Computed values

r2SCAN predicts that orthorhombic Ga1 Ni4 Zn1 (space group Amm2, orthorhombic) has an average volume per atom of 11 A^3/atom. r2SCAN predicts that orthorhombic Ta2H (tantalum hemihydride) (space group C222, orthorhombic) has an average volume per atom of 13 A^3/atom. Experiment gives Al2Si4O11 (P-1) a volume of 13.02 Å³/atom (diffraction). PBE gives pyrophyllite dehydroxylate (Al2Si4O11) (space group P-1, triclinic) an average volume per atom of 14 A^3/atom. r2SCAN gives orthorhombic Al1 F6 Y1 (space group Imma, orthorhombic) an average volume per atom of 19 A^3/atom. r2SCAN gives rhombohedral Ag1 Ni4 O5 (space group R-3m, rhombohedral) an average volume per atom of 10 A^3/atom. r2SCAN predicts that BaV2F7 (space group C2/c) has an average volume per atom of 13 A^3/atom. In experiments on YH2 (Fm-3m), the volume is 12.02 Å³/atom (diffraction). r2SCAN gives delta-yttrium(II) hydride an average volume per atom of 12 A^3/atom. r2SCAN predicts that orthorhombic Fe2 P3 Sc2 Ti2 (space group Amm2, orthorhombic) has an average volume per atom of 14 A^3/atom. r2SCAN predicts that tetragonal Cs2 Na4 Te3 (space group I4/mmm, tetragonal) has an average volume per atom of 38 A^3/atom. LAK predicts that Ca2ZnP2 (space group Cmc21) has an average volume per atom of 22 A^3/atom. r2SCAN predicts that orthorhombic B2 Ti1 W1 (space group Pmc2_1, orthorhombic) has an average volume per atom of 10 A^3/atom. r2SCAN gives MnTiN2 (space group P2/c) an average volume per atom of 10 A^3/atom.